{"compound": "N3NbTi2", "space_group": "Immm, orthorhombic", "system": "(100) in-plane biaxial strain of +1%", "method": "GGA-PBE", "cell volume per atom [Å³ per atom]": 10.1}
{"compound": "ordered Sn0.375Si0.625", "space_group": "R3m, rhombohedral", "method": "GFN1-xTB (tight binding)", "B_0 [GPa]": 66}
{"compound": "AlGaPSb", "space_group": "R3m, rhombohedral", "method": "GGA-PBE", "remark": "without LO-TO splitting", "ω_max(Γ) [cm-1]": 362}
{"compound": "Sr2TiSnO6", "space_group": "P4/mmm", "system": "on the lattice of Ba2TiSnO6", "method": "GGA-PBEsol", "average nearest-neighbor distance [Å]": 2.171, "mean distance d_avg of the 12 nearest atoms from the Sr site [Å]": 2.871}
{"compound": "AlN (aluminum nitride)", "space_group": "F-43m, cubic", "system": "+1.6% (001) biaxial strain, out-of-plane dimension fixed", "method": "GGA-PBEsol", "ε_s": 8.8, "experimental value": "AlN (F-43m): static permittivity = 8.07 (film, from the ellipsometric dielectric function)"}
{"compound": "AlB2GaN4", "space_group": "Cm, monoclinic", "system": "(001) in-plane biaxial strain of +1.2%", "method": "GLLB-SC", "theoretical E_g (direct) [eV]": 5.857}
{"compound": "CHfN4Ti4", "space_group": "R3m, rhombohedral", "system": "+1% uniaxial deformation along [11-20]", "method": "PET-MAD-S 1.6 (machine-learned potential)", "strain energy E_s [meV atom⁻¹]": 1.135, "uniaxial stress (+ tensile, − compressive) [GPa]": 3.640}
{"compound": "CoCu", "space_group": "P-6m2, hexagonal", "method": "PET-OMat-S (machine-learned potential)", "remark": "without LO-TO splitting", "ω_max(Γ) [cm-1]": 262}
{"compound": "wurtzite ZnS", "space_group": "P63mc", "system": "started as wurtzite", "method": "GGA-PBE", "remark": "doubtful: it includes the strain energy of another functional's geometry", "energy relative to the P63mc (form 1) phase [meV atom⁻¹]": 1.26}
{"compound": "La3LuO6", "space_group": "Pm", "method": "PET-OMat-S (machine-learned potential)", "cell volume per atom [Å³ per atom]": 16.0}
{"compound": "w-boron nitride", "system": "-2.4% uniaxial deformation along [1-100]", "method": "GFN1-xTB (tight binding)", "cell volume per atom [Å³ per atom]": 5.8, "experimental value": "unstrained BN (F-43m): volume = 5.91 Å³/atom (diffraction)"}
{"compound": "FeCo3S8", "space_group": "R-3", "system": "+2% biaxial strain in the (0001) plane", "method": "LAK", "density of states within about 0.4 eV of the Fermi energy [states/eV per atom]": 0.369, "near-E_F spin polarization [%]": 68.99, "maximum spin magnetic moment on a single atom [μ_B]": 1.831}
{"compound": "CdClHgP", "space_group": "Pmm2, orthorhombic", "system": "(010) in-plane biaxial strain of -2.4%", "method": "r²SCAN+rVV10", "m_e* [m_e]": 0.19}
{"compound": "Ba2TiRuO6", "space_group": "P4/mmm", "system": "+1% biaxial strain in the (100) plane", "method": "HSE", "remark": "doubtful", "maximum spin magnetic moment on a single atom [μ_B]": 0.085}
{"compound": "CoFeSe2", "space_group": "P-4m2, tetragonal", "method": "DFT-LDA", "mean magnitude of the group velocity on the Fermi surface [10⁵ m/s]": 3.448}
{"compound": "defect stannite zinc thiogallate", "method": "MACE-MPA-0+D3(BJ) (machine-learned potential)", "cell volume per atom [Å³ per atom]": 20.7}
{"compound": "HfN6TiZr4", "space_group": "Cm, monoclinic", "method": "MACE-MPA-0 (machine-learned potential)", "cell volume per atom [Å³ per atom]": 11.7}
{"compound": "La2YAl3O9", "space_group": "Cmmm", "system": "+3% biaxial strain in the (001) plane", "method": "mBJ", "theoretical E_g (direct) [eV]": 3.625}
{"compound": "Al4SbAs2P", "space_group": "P-42m", "method": "GGA-PBEsol", "cell volume per atom [Å³ per atom]": 23.7}
{"compound": "Al2GaInO6", "space_group": "R3, rhombohedral", "method": "LAK", "remark": "doubtful", "harmonic average of the effective mass of holes over crystal directions [m_e]": 1.996}
{"compound": "BiNa2O6Sb", "space_group": "R3, rhombohedral", "system": "+1% (0001) biaxial strain, out-of-plane dimension fixed", "method": "PBE+D3(BJ)", "m_e* [m_e]": 0.42}
{"compound": "Si4TiW2Zr", "space_group": "Pm, monoclinic", "method": "MACE-MPA-0 (machine-learned potential)", "remark": "doubtful: it relaxed to a cell whose proportions differ from the given one's by over 8%", "B_0 [GPa]": 161}
{"compound": "In2GaP3", "space_group": "P3m1", "method": "GGA-PBE", "a-axis length [Å]": 4.106, "c lattice constant [Å]": 10.08, "density [g/cm³]": 4.425, "average nearest-neighbor distance [Å]": 2.478, "shortest Ga–neighbor distance in the first coordination shell [Å]": 2.381, "longest Ga–neighbour distance in the first coordination sphere [Å]": 2.478}
{"compound": "γ-Si3N4", "space_group": "Fd-3m", "method": "PBE0@PBE", "theoretical band gap E_g [eV]": 5.44, "experimental value": "band gap = 4.8 eV (cubic spinel, powder, soft X-ray absorption and emission spectroscopy)"}
{"compound": "MnMoN2", "space_group": "P-6m2, hexagonal", "system": "at a pressure of 6 GPa", "method": "HSEsol", "theoretical band gap E_g [eV]": 0.00}
{"compound": "AlGaInP3", "space_group": "P3m1, trigonal", "system": "under uniaxial strain of -2.25% in the [1-100] direction, other dimensions fixed", "method": "GW (G0W0@PBE)", "theoretical band gap E_g [eV]": 1.69}
{"compound": "AsGaIn3N3", "space_group": "P3m1, trigonal", "system": "(11-20) in-plane biaxial strain of +2%", "method": "SevenNet-0 (machine-learned potential)", "remark": "doubtful: it relaxed to a cell whose proportions differ from the given one's by over 8%", "lowest zone-center optical phonon frequency (negative if imaginary) [cm-1]": 30.81}
{"compound": "CdPbSe2", "space_group": "P3m1, trigonal", "method": "HSE06@PBE", "theoretical band gap E_g [eV]": 1.52}
{"compound": "4H-germanium", "space_group": "P6_3/mmc, hexagonal", "system": "(0001) in-plane biaxial strain of -2.4%", "method": "GFN1-xTB (tight binding)", "cell volume per atom [Å³ per atom]": 23.6, "experimental value": "unstrained Ge (Fd-3m): volume = 22.63 Å³/atom (298 K, diffraction)"}
{"compound": "Al2Ga3InN6", "space_group": "P-4m2, tetragonal", "system": "-2.25% (110) biaxial strain, out-of-plane dimension fixed", "method": "GGA-PBE", "lowest zone-center optical phonon frequency (negative if imaginary) [cm-1]": 90.25}
{"compound": "ordered Zr0.5Ti0.5C", "space_group": "C2/m, monoclinic", "method": "PET-OMAD-S (machine-learned potential)", "enthalpy of formation [eV atom⁻¹]": -0.86}
{"compound": "double perovskite O6Pb2SbSc", "system": "(111) in-plane biaxial strain of -0.5%", "method": "GGA-PBE", "remark": "doubtful: the cells may differ in a second way, such as a distortion that only some of them made, so their differences needn't come from the stated change", "theoretical E_g (direct) [eV]": 2.799}